Simulation summary

compound  space group  case  functional  remark  result  observed
PtNiNb  Pmmn, No. 59  2 + 2 superlattice  BLYP  -  mean atomic volume 15.4 A^3/atom  -
Mo4IrRhCo2  P4/nmm  2 + 2 superlattice  HSE06  -  mean atomic volume 13.5 A^3/atom  -
Hf3Au  P4/mmm  -  PBEsol  -  density of states within about 0.4 eV of the Fermi energy 0.812 states/eV per atom  -
NiCoWMo  P4/mmm, No. 123  2 + 2 superlattice  PBEsol  -  density of states within about 0.4 eV of the Fermi energy 0.873 states/eV per atom; spin polarization near the Fermi level 3.52 %; maximum atom-resolved spin moment 0.539 μB; magnetocrystalline anisotropy energy E_MCA (positive favors an easy axis) -0.001 meV atom⁻¹; E_MCA/V (easy axis positive) -0.007 MJ/m³; local orbital moment on the most magnetic species 0.027 μB  -
orthorhombic palladium monogermanide  -  -  LDA  -  density of states within about 0.4 eV of the Fermi energy 0.283 states/eV per atom  -
Al2SeSBrCl  Pm, No. 6  2 + 2 superlattice  r2SCAN+D3(BJ)  -  conduction-band effective mass 0.43 m₀  -
YCd5  Cmmm, No. 65  -  PET-OMat-S (machine-learned potential)  -  mean atomic volume 23.7 A^3/atom  -
LuGdO3  P3m1, No. 156  1 + 1 superlattice  MACE-MPA-0 (machine-learned potential)  -  VRH shear modulus G 36.68 GPa; modulus of elasticity (Hill average) 101.9 GPa; highest zone-center phonon frequency of the computed cell 491.3 cm⁻¹; Voigt-Reuss-Hill Poisson ratio ν_VRH 0.388; polycrystalline longitudinal elastic wave velocity v_l 4.643 km/s; shear sound speed (polycrystalline) 1.984 km/s  -
Pt3Zn2  R-3m, No. 166  -  SevenNet-0 (machine-learned potential)  -  E_f -0.20 eV per atom  -
CuScS2  I-42d  -  rVV10  -  mean atomic volume 21.4 A^3/atom  CuScS2 (P3m1): volume 18.40 Å³/atom (diffraction)
AuLaO3  Ama2, No. 40  -  MACE-MPA-0 (machine-learned potential)  -  mean atomic volume 15.6 A^3/atom  AuLaO3 (Pbcm): volume 15.02 Å³/atom (diffraction)
Mo3Nb2Ta  Cmmm, No. 65  -  PET-OMat-S (machine-learned potential)  -  VRH shear modulus G 56.73 GPa; modulus of elasticity (Hill average) 156.4 GPa; highest zone-center phonon frequency of the computed cell 246.6 cm⁻¹; Voigt-Reuss-Hill Poisson ratio ν_VRH 0.379; polycrystalline longitudinal elastic wave velocity v_l 5.209 km/s; shear sound speed (polycrystalline) 2.301 km/s  -
Ta4WRu3  P4/mmm  -  PET-MAD-S 1.6 (machine-learned potential)  -  E_f -0.32 eV per atom  -
cubic CaTiO3  Pm-3m  -  HSE06  -  mean atomic volume 11.4 A^3/atom  CaTiO3 (Pnma): volume 11.18 Å³/atom (diffraction)
SrAgIn2Sn  I4mm  -  PET-OMat-S (machine-learned potential)  -  bulk modulus K 40 GPa  -
ordered Si0.5Sn0.5  F-43m, No. 216  -  r²SCAN  -  VRH shear modulus G 42.29 GPa; modulus of elasticity (Hill average) 103.9 GPa; c11 104.7 GPa; c12 43.19 GPa; c44 52.38 GPa; Voigt-Reuss-Hill Poisson ratio ν_VRH 0.228  -
CsSrSb  P4/nmm  -  PBEsol  -  VRH shear modulus G 7.45 GPa; modulus of elasticity (Hill average) 19.37 GPa; c11 30.76 GPa; c12 5.02 GPa; c13 11.77 GPa; c33 26.81 GPa  -
PtMg2Ba  Cmcm, No. 63  -  HSE06  doubtful: it includes the strain energy of another functional's geometry  E_f -0.63 eV per atom  -
PdNiCuTa  P2_1/m, No. 11  1 + 1 superlattice  MS-PBEl  doubtful: it includes the strain energy of another functional's geometry  E_f -0.24 eV per atom  -
WNi4CoFe2  P4/mmm, No. 123  1 + 1 superlattice  GAM  -  computed E_gap 0.00 eV  -
CrGeO2  R-3m, No. 166  -  r²SCAN  -  mass per unit volume 5.483 g cm⁻³; average nearest-neighbor distance 2.021 Å; lattice parameter a 2.954 Å; lattice parameter c 18.84 Å; average bond length from Cr to its 6 closest atoms 1.989 Å  -
SnCoCuAu  Pmmm, No. 47  -  WC  -  density of states within about 0.4 eV of the Fermi energy 0.632 states/eV per atom  -
ZrTiS2  Pmmn  2 + 2 superlattice  PBEsol  -  mean atomic volume 15.8 A^3/atom  -
LaRuIrAsSi  P4mm  1 + 1 superlattice  WC  -  E_f -0.86 eV per atom  -
PdNbTa  P4/nbm, No. 125  2 + 2 superlattice  SevenNet-l3i5 (machine-learned potential)  -  mean atomic volume 17.9 A^3/atom  -
MoPt2  I4/mmm  -  PBEsol  -  c33 446.7 GPa; c44 125.4 GPa; Voigt-Reuss-Hill Poisson ratio ν_VRH 0.303; polycrystalline longitudinal elastic wave velocity v_l 5.049 km/s; shear sound speed (polycrystalline) 2.682 km/s; Debye temperature from elastic wave velocities 362.2 K  -
CuTaTi  P4/nmm, No. 129  -  EAM (force field)  -  mean atomic volume 16.2 A^3/atom  -
FeMn3Nb4  Pmmm, No. 47  -  PBEsol+DMFT  -  largest long-lived d-shell local moment in the paramagnetic state 0.789 μB; maximum instantaneous local moment of a d shell 1.855 μB; quasiparticle mass enhancement 1.635  -
RuMnAs2P2  P2/m, No. 10  1 + 1 superlattice  PBEsol+SOC  -  density of states within about 0.4 eV of the Fermi energy 0.360 states/eV per atom; maximum atom-resolved spin moment 1.095 μB; maximum absolute site-resolved orbital moment m_orb 0.026 μB  -
Zr2ScLaP4  P2_1/m, No. 11  2 + 2 superlattice  LDA  doubtful: it includes the strain energy of another functional's geometry  E_f -1.46 eV per atom  -
Fe3Ge  Pm-3n, No. 223  -  r²SCAN  -  mean atomic volume 12.4 A^3/atom  Fe3Ge (P63/mmc): volume 12.21 Å³/atom (diffraction)
RuCoFeGe  P3m1, No. 156  3 + 3 superlattice  HISS  -  density of states within about 0.4 eV of the Fermi energy 0.211 states/eV per atom; spin polarization near the Fermi level 40.25 %; maximum atom-resolved spin moment 3.495 μB  -